Calculations on PtSb2 (space group Fm-3m) with HSE06 hybrid DFT (remark: doubtful) yield an avg. Fermi velocity v_F of 8.518 10⁵ m/s.

With SCAN+rVV10, we obtain for Ni2CuSn (space group I4/mmm) a density of electronic states g(E) within roughly 0.2 eV on either side of the Fermi level of 0.512 states/eV per atom and an avg. Fermi velocity v_F of 5.500 10⁵ m/s.

Calculations on HfNbCSi (space group Pmn21) with PET-MAD-S 1.6 (machine-learned potential) yield a G_H of 100.5 GPa, a Hill Young's modulus E_H of 249.9 GPa, a VRH Poisson's ratio of 0.243, a v_L (polycrystal) of 5.884 km s⁻¹, a speed of sound (shear waves, polycrystal) of 3.428 km s⁻¹ and a Debye temperature from elastic constants of 457.8 K.

With GGA-PBEsol, we obtain for AlBN2 (space group P-4m2) (ε_biax = +1% in the (001) plane) a calculated lowest direct bandgap of 2.900 eV.

With GGA-PBEsol, we obtain for B2 HfNi (space group Pm-3m) a density of electronic states g(E) within roughly 0.2 eV on either side of the Fermi level of 0.887 states/eV per atom, an avg. Fermi velocity v_F of 4.895 10⁵ m/s, a Drude ħω_p (rms average over x, y and z) of 6.177 eV and a ρ × λ (directional average) of 6.744 10⁻¹⁶ Ω m².

Calculations on InGaTe3 (space group Cmc21) (+4.5% axial strain along [100] at fixed cross-section) with PET-MAD-S 1.6+D3(BJ) (machine-learned potential) (remark: without LO-TO splitting) yield an ω_max(Γ) of 225 1/cm.

With GGA-PBEsol, we obtain for CaAl3Ge (space group Cm) (remark: without LO-TO splitting) an ω_max(Γ) of 358 1/cm.

With BEEF-vdW, we obtain for TaNbMo8 (space group Cmmm) (+2% biaxial strain in the (001) plane, other dimensions held) a strain energy of 19.36 meV atom⁻¹ and a ⟨σ_∥⟩ (tension positive) of 9.685 GPa.

Calculations on Ti2SSeTe2 (space group P3m1) (ε_biax = -3.6% in the (0001) plane) with PBEsol+DMFT yield a highest long-lived on-site d-electron moment in the paramagnetic (PM) phase of 0.126 Bohr magnetons, a maximum short-time (τ = 0) d-shell moment of 1.543 Bohr magnetons and a quasiparticle mass enhancement of 1.151.

With r2SCAN meta-GGA, we obtain for Sr4MgO5 (space group I4/mmm) a calculated band gap of 3.7 eV.

Calculations on Ti6ZnAs2 (space group P-62m) with r2SCAN meta-GGA yield a phonon contribution to the basal-plane electrical resistivity at 300 K of 125.5 micro-ohm cm, a c-axis electron-phonon resistivity at 300 K of 28.74 micro-ohm cm, an e-ph coupling constant of 0.379 and a 300 K electron mean free path of 3.459 nm.

Calculations on PtS (platinum(II) sulfide) (space group P42/mmc) (+0.75% shear deformation between [110] and [001]) with GFN1-xTB (tight binding) (remark: doubtful: it relaxed to a cell whose proportions differ from the given one's by over 8%; without LO-TO splitting) yield an ω_max(Γ) of 370 1/cm.

Calculations on TaV2Mn (space group Immm) with r2SCAN meta-GGA yield an atomic volume of 14 Å³ per atom.

With PBE0-1/3, we obtain for ordered Cd0.75Zn0.25Te (space group Amm2) (uniaxial strain ε = -1.5% along [100]) a lowest zone-centre optic mode frequency (negative when imaginary) of 31.87 1/cm.

Calculations on hexagonal gallium phosphide (under 1 GPa pressure) with RS-DDH yield a calculated lowest direct bandgap of 2.122 eV. Measurements on GaP (wurtzite, P63mc) find a band gap of 2.13 eV (nanostructure, 4 K).

Calculations on Hf3Al4B2 (space group R32) with DFT-LDA (remark: doubtful: the cell and its end members may not have kept one structure) yield a mixing energy relative to HfB2 and HfAl2 in the P6/mmm structure of 356.5 meV atom⁻¹.

Calculations on Ag2TlPBr6 (space group R-3) with r2SCAN meta-GGA yield a directional harmonic mean hole mass ⟨1/m_h*⟩⁻¹ of 0.512 m_e.

Calculations on Al8CuIr3 (space group P422) with PET-OMAD-S (machine-learned potential) (remark: doubtful: the cell and its end members may not have kept one structure) yield a mixing energy relative to Al2Cu and Al2Ir in the I4/mcm structure of 35.10 meV atom⁻¹.

With WC, we obtain for InGa2Zn (space group P4/mmm) (in the unit cell of InGa2Sn) a calculated band gap of 0.0 eV.

Calculations on NiAgPb4 (space group P4/mmm) with DFT-LDA yield a lowest zone-centre optic mode frequency (negative when imaginary) of 27.24 1/cm.

With r2SCAN+D3(BJ), we obtain for CaO4 (space group P2/m) a density of electronic states g(E) within roughly 0.2 eV on either side of the Fermi level of 0.869 states/eV per atom, a G_H of 22.61 GPa, a Hill Young's modulus E_H of 59.06 GPa, a VRH Poisson's ratio of 0.306, a v_L (polycrystal) of 5.408 km s⁻¹ and a speed of sound (shear waves, polycrystal) of 2.859 km s⁻¹.

With GGA-PBEsol, we obtain for V2Pt3 (space group I4/mmm) an elastic stiffness constant C33 of 439.5 GPa, an elastic stiffness constant C44 of 136.8 GPa, a VRH Poisson's ratio of 0.284, a v_L (polycrystal) of 5.249 km s⁻¹, a speed of sound (shear waves, polycrystal) of 2.884 km s⁻¹ and a Debye temperature from elastic constants of 396.9 K.

With HSE06 hybrid DFT, we obtain for InNi2Sn (space group P4/mmm) a calculated band gap of 0.0 eV.

With GGA-PBEsol, we obtain for InCdBiBr4Cl2 (space group C2) an atomic volume of 33 Å³ per atom.

With DFT-LDA, we obtain for TlAgSe (space group P4/nmm) an atomic volume of 23 Å³ per atom. Experiment gives TlAgSe (Pnma) a volume of 25.11 Å³/atom (diffraction).

With rev-vdW-DF2, we obtain for ZrHfSe2Te2 (space group P2/m) an atomic volume of 28 Å³ per atom.

With r2SCAN+SOC, we obtain for Zr4C2SbS (space group P-6m2) a calculated band gap of 0.0 eV.

With r2SCAN0, we obtain for MgSnF6 (magnesium hexafluorostannate) (space group Fm-3m) a calculated lowest direct bandgap of 8.888 eV.

With r2SCAN+SOC, we obtain for PdAuIn2 (space group P4/mmm) (under 10 GPa pressure) an atomic volume of 17 Å³ per atom.

Calculations on SrPtNi (space group Imma) with SevenNet-0 (machine-learned potential) yield a lowest zone-centre optic mode frequency (negative when imaginary) of 61.21 1/cm.

Calculations on TaNbCN (space group Imm2) with GGA-PBEsol yield a formation energy from the elements of -0.8 eV per atom.

Calculations on Si3CGe2 (space group I-4m2) (-3.6% axial strain along [110] at fixed cross-section) with BLYP yield a density of electronic states g(E) within roughly 0.2 eV on either side of the Fermi level of 0.056 states/eV per atom, a strain energy of 11.78 meV atom⁻¹ and an axial stress under uniaxial loading (tensile positive) of -5.730 GPa.